Simulation summary

Formula & Symmetry & System & Method & Remark & Result & experiment \\
\hline
MgSiO$_3$ (magnesium metasilicate) & C2/m & copper on the magnesium site (Cu$_{\mathrm{Mg}}$), 1 in 6 & DFT-PBE & - & total spin moment m$_s$ of the cell 0.999 μB; maximum local spin moment 0.590 μB & - \\
Mg3Cd3SeTe5 & P3m1 & - & PBEsol+D3(BJ) & doubtful: it includes the strain energy of another functional's geometry & formation energy from the elements -0.53 eV/atom & - \\
TiOF & R-3m & (0001) surface, 11.5 Å film & DFT-PBEsol & - & magnetic moment 0.33 Bohr magnetons per atom & - \\
cubic BZO & Pm$\bar{3}$m & lead on the barium site (Pb$_{\mathrm{Ba}}$), 1 in 7 & DFT-PBEsol & - & theoretical max. energy gap near E$_F$ 3.248 eV; theoretical HOMO-LUMO gap 3.248 eV & undoped BaZrO3 (perovskite, Pm-3m): band gap 5.0 eV (powder, optical spectroscopy) \\
Ti2HfCN2 & P-3m1 & - & SevenNet-l3i5 (machine-learned potential) & - & average volume per atom 10.6 A^3/atom & - \\
GeSiO$_4$ & P2$_1$ & (001) surface, 21.1 Å film & PBE+D3(BJ) & doubtful: it includes the strain energy of another functional's geometry & surface energy σ 1.59 J m-2 & - \\
AlGa$_3$P$_4$ & P$\bar{4}$3m & - & revPBE & - & theoretical energy band gap 1.71 eV & - \\
hexagonal GeSb2Te4 & R-3m & sheet, 2 layers & rev-vdW-DF2 & - & average nearest-neighbor distance 3.001 Å; z$_{max}$ − z$_{min}$ of the atomic positions 24.59 Å; mean interlayer distance 13.72 Å & - \\